Computed values

With r2SCAN, we obtain for tetragonal YAsS (space group I4/mmm) an interband ε2 (0.5 eV) of 0.29, an interband ε2 (0.75 eV) of 0.51, an interband ε2 (1 eV) of 4.4, an interband ε2 (1.25 eV) of 12, an interband ε2 (1.5 eV) of 6.0 and an interband ε2 (2 eV) of 3.3. Calculations on cubic intermetallic Ti2FeCo (space group Fm-3m) with r2SCAN yield an elastic constant (C11) of 284 GPa, an elastic constant (C12) of 83.2 GPa and an elastic constant (C44) of 81.3 GPa. Calculations on orthorhombic tricopper silicide (Cu3Si) (space group Pmmn) with r2SCAN yield a mean Bader basin volume (Cu) of 11.1 Å³ and a mean Bader basin volume (Si) of 13.3 Å³. With r2SCAN, we obtain for La2Cu3Zn5 (space group Ibam) a permittivity at 633 nm (ε1) of -10 and a permittivity at 633 nm (ε2) of 16. With r2SCAN, we obtain for cubic intermetallic HfNi4Ag (space group F-43m) a shear modulus of 94.2 GPa, a Young's modulus of 244 GPa, a Poisson ratio of 0.29, a density of 11.2 g/cm³, a hydrostatic bulk modulus of 196 GPa and a universal anisotropy index of 0.07. Calculations on Cs2CoNpO6 (space group I4/mmm) with r2SCAN+U shifted to the HSE06 gap yield a refractive index at 589 nm (across c) of 2.70 and a refractive index at 589 nm (along c) of 2.00. Calculations on Mn2SeBr2 (space group R-3m) with HSE06 yield a calculated least direct gap of 3.87 eV. Calculations on Rb3Dy2HoO6 (space group C2/m) with r2SCAN yield a volume of 17.0 Å³/atom. With r2SCAN, we obtain for monoclinic Na2WTe4O12 (space group C2/c) an electron density of states mass of 4.5 m_e, an effective density of conduction states at 300 K of 2.4e+20 per cm³, a distance to the next conduction band of 0.00 eV, a hole mass of 3.1 m_e, a hole density of states mass of 6.4 m_e and an effective density of valence states at 300 K of 4.1e+20 per cm³. With r2SCAN, we obtain for Nb2V5Mo4 (space group P-1) an absorption of a small sphere in water (400 to 700 nm) of 11 μm²/μm³ and an absorption of a small sphere in water (700 to 1350 nm) of 3.8 μm²/μm³. With r2SCAN, we obtain for Cs2CuCl2F4 (space group I4/mmm) an electrons per atom (filled shells, Cs 5p) of 6.0, a band centre from the valence band top (filled shells, Cs 5p) of -6.25 eV, an electrons per atom (filled shells, Cu 3d) of 9.0, a band centre from the valence band top (filled shells, Cu 3d) of -2.31 eV, an electrons per atom (filled shells, Cl 3p) of 4.9 and a band centre from the valence band top (filled shells, Cl 3p) of -3.31 eV. Calculations on cubic holmium arsenide (HoAs) (space group Fm-3m) with r2SCAN (remark: metallic, and in good metals electrons carry most of the heat) yield a bulk over shear modulus of 1.40, a longitudinal sound speed of 4.48 km/s, a transverse sound speed of 2.71 km/s, a mean sound speed of 2.99 km/s, a Debye temperature of 309 K and a minimum lattice thermal conductivity of 0.66 W/(m K). With r2SCAN+rVV10, we obtain for monoclinic Tl2YAcS4 (thallium yttrium actinium sulfide) (space group P2/m) a field gradient Vzz (Y) of 2.80 ×10²¹ V/m², a field gradient's asymmetry (Y) of 0.26, a field gradient Vzz (Ac) of 16.0 ×10²¹ V/m² and a field gradient's asymmetry (Ac) of 0.80. Calculations on tetragonal MgCoRu2C (magnesium cobalt ruthenium carbide) (space group P4/mmm) with r2SCAN yield an elastic constant (C11) of 471 GPa, an elastic constant (C12) of 107 GPa, an elastic constant (C13) of 102 GPa, an elastic constant (C33) of 325 GPa, an elastic constant (C44) of 80.7 GPa and an elastic constant (C66) of 99.0 GPa. With r2SCAN, we obtain for monoclinic LiPbNp2O8 (lithium lead neptunium oxide) (space group C2/m) an energy of formation of -2.45 eV/atom. Calculations on orthorhombic intermetallic CrCoAl12 (space group Amm2) with r2SCAN (remark: metallic, and in good metals electrons carry most of the heat) yield a bulk over shear modulus of 1.60, a longitudinal sound speed of 7.58 km/s, a transverse sound speed of 4.43 km/s, a mean sound speed of 4.91 km/s, a Debye temperature of 593 K and a minimum lattice thermal conductivity of 1.5 W/(m K). Calculations on monoclinic U2Mn2C3 (uranium manganese carbide) (space group C2/m) with r2SCAN yield a mean Bader basin volume (U) of 17.4 Å³, a mean Bader basin volume (Mn) of 9.4 Å³ and a mean Bader basin volume (C) of 10.4 Å³. Calculations on orthorhombic intermetallic La2PtAu (space group Amm2) with r2SCAN yield a reflectance (450 nm) of 38 %, a reflectance (550 nm) of 42 %, a reflectance (633 nm) of 54 % and a reflectance (650 nm) of 55 %. Calculations on Mg5AgIn8 (space group I-4) with r2SCAN yield a mean Bader charge (Mg) of 1.42 e, a mean Bader charge (Ag) of -0.36 e and a mean Bader charge (In) of -0.84 e. With r2SCAN, we obtain for tetragonal intermetallic Pt2MnGa (space group I4/mmm) (remark: metallic, and in good metals electrons carry most of the heat) a bulk over shear modulus of 3.31, a longitudinal sound speed of 4.28 km/s, a transverse sound speed of 1.99 km/s, a mean sound speed of 2.24 km/s, a Debye temperature of 272 K and a minimum lattice thermal conductivity of 0.77 W/(m K). Calculations on K2Fe(SO4)2·6H2O (space group P21/c) with r2SCAN+U yield a Curie Weiss temperature of 0.037 K. With r2SCAN, we obtain for tetragonal intermetallic Mg2Ir2Al (space group P4/mbm) a mean Bader charge (Mg) of 1.60 e, a mean Bader charge (Ir) of -2.56 e and a mean Bader charge (Al) of 1.93 e. Calculations on Rb2AuO2 (space group I4/mmm) with HSE06 yield a calculated least direct gap of 1.64 eV and a calculated band gap with spin-orbit coupling of 1.62 eV. Calculations on monoclinic Ba7Fe6S14 (barium iron sulfide) (space group C2/c) with r2SCAN+rVV10 yield a volume of 25.3 Å³/atom. When Ba7Fe6S14 (C2/c) is measured, the volume is 25.48 Å³/atom (diffraction).